DFT results

| Formula | Symmetry | Case | Theory | Remark | Result | expt. |
|---|---|---|---|---|---|---|
| rhombohedral ordered In₀.₂₅Al₀.₇₅P₀.₅As₀.₅ | R3m, No. 160 | (112̄0) surface, 4.0 Å thin film | rev-vdW-DF2 | doubtful: it includes the strain energy of another functional's geometry | surface energy per unit area 0.73 J m⁻² | - |
| GaF3 | R-3c | - | r²SCAN | - | lattice parameter a 4.936 Å; lattice parameter c 13.10 Å | a = 5, c = 12.97 Å (VF3 type) |
| tetragonal RuPt₂NiAl₄ | I4/mmm, No. 139 | - | r²SCAN | - | lattice parameter a 5.764 Å; lattice parameter c 6.484 Å | - |
| GeBi4Te7 | P-3m1 | P substituting for Te (site 3 of 4), 1 in 21 | HSE | - | calculated largest E_g near the Fermi energy 0.684 eV; calculated highest occupied to lowest unoccupied eigenvalue gap 0.000 eV | undoped GeBi4Te7 (layered, alternating Bi2Te3 quintuple and GeBi2Te4 septuple layers, PbBi4Te7 type, P-3m1): band gap 0.17 eV (single crystal, 23 K, ARPES) |
| Co4Ni3Cu3 | P3m1 | Pt substituting for Ni (site 1 of 3), 16.7% Pt | GGA-PBEsol | - | lattice parameter a 2.506 Å; lattice parameter c 20.31 Å; mean distance between the dopant and its 12 nearest neighbours 2.586 Å; volume change per atom 3.418 % | - |
| trigonal TlAlMo₂O₈ | P3̄m1, No. 164 | - | GW (G0W0 from r²SCAN) | - | calculated largest E_g near the Fermi energy 6.429 eV; calculated highest occupied to lowest unoccupied eigenvalue gap 6.429 eV | - |
| ScBiO3 | Pnma | (100) surface, 8.8 Å film | r²SCAN+D3(BJ) | - | ionization energy 5.69 eV | - |
| CaYO4 | Cm | (010) surface, 5.6 Å film | r²SCAN | - | density of states within about 0.2 eV of the Fermi energy 0.683 states/eV per atom | - |
| cubic ordered K₀.₅Rb₀.₅UO₃ | Fm3̄m, No. 225 | - | GGA-PBEsol | - | lattice parameter a 8.596 Å | - |
| tetragonal CrTi₃C₂N₂ | P4mm, No. 99 | - | PBEsol+DMFT | - | maximum long-time d-shell magnetic moment in the paramagnetic phase 2.266 Bohr magnetons; largest unscreened (instantaneous) d-shell local moment 2.701 Bohr magnetons | - |
| monoclinic Cu₃Pd₅Sn₃ | Cm, No. 8 | - | PET-OMat-S (machine-learned potential) | - | ΔH_f -0.33 eV/atom | - |
| tetragonal PbPdF₄ | I4/mcm, No. 140 | neutral palladium vacancy defect, pure-element reservoirs, 24-atom supercell | HSE | - | E_f 2.18 eV | - |
| tetragonal Ca₃LaPd₄ | P4/mmm, No. 123 | yttrium atom occupying a calcium lattice site (next to 6 Ca and 8 Pd), substituted fraction x = 1/12 | HSE | - | substitutional energy -0.71 eV | - |
| tetragonal WPd₄ | I4/m, No. 87 | (001) surface, 7.6 Å thin film | WC | - | density of states within about 0.2 eV of the Fermi energy 0.872 states/eV per atom | - |
| tetragonal ordered In₀.₁₂₅Ga₀.₅Al₀.₃₇₅P | P4̄2m, No. 111 | antimony atom occupying a phosphorus lattice site (next to 1 Al, 2 Ga and 1 In), substituted fraction x = 1/16 | PBEsol+D3(BJ) | doubtful: it includes the strain energy of another functional's geometry | substitutional energy 1.10 eV | - |
| tetragonal U₂W | I4/mmm, No. 139 | (100) surface, 8.5 Å thin film | r²SCAN+SOC | - | E_vac − E_F 3.28 eV | - |
| rhombohedral RbNa₂Cu₃P₂ | R3̄m, No. 166 | - | r²SCAN | - | lattice parameter a 5.317 Å; lattice parameter c 19.88 Å | - |
| monoclinic Sr₂Li₂CuAgO₄ | C2, No. 5 | - | vdW-DF3-opt1 | doubtful: it includes the strain energy of another functional's geometry | ΔE_mix vs. P4̄m2 SrLiCuO₂ and P4̄m2 SrLiAgO₂ -14.58 meV per atom | - |
| monoclinic MgNi₅AsP | C2/c, No. 15 | - | GGA-PBEsol | - | cell volume per atom 12.5 Å^3/atom | - |
| Ga2AlP3 | Pm | neutral Al vacancy (site 2 of 2), 24-atom cell, from the pure elements | r²SCAN+D3(BJ)-ATM | doubtful: it includes the strain energy of another functional's geometry | E_f 5.27 eV | - |
| NbW3Mo | Fmm2 | (010) surface, 9.0 Å film | GGA-PBEsol | - | density of states within about 0.2 eV of the Fermi energy 0.796 states/eV per atom | - |
| trigonal Sc₃Pd₂Ni | P3̄m1, No. 164 | (101̄0) surface, 11.8 Å thin film | SG4 | doubtful: it includes the strain energy of another functional's geometry | surface energy per unit area 1.59 J m⁻² | - |
| rhombohedral Sc₄Pt₃Ga | R3̄m, No. 166 | (112̄0) surface, 6.9 Å thin film | HSE | - | calculated band gap E_g 0.00 eV | - |
| triclinic SnHgS₂ | P1̄, No. 2 | (001) surface, 9.2 Å thin film | r²SCAN | - | electron affinity (EA) 5.87 eV | - |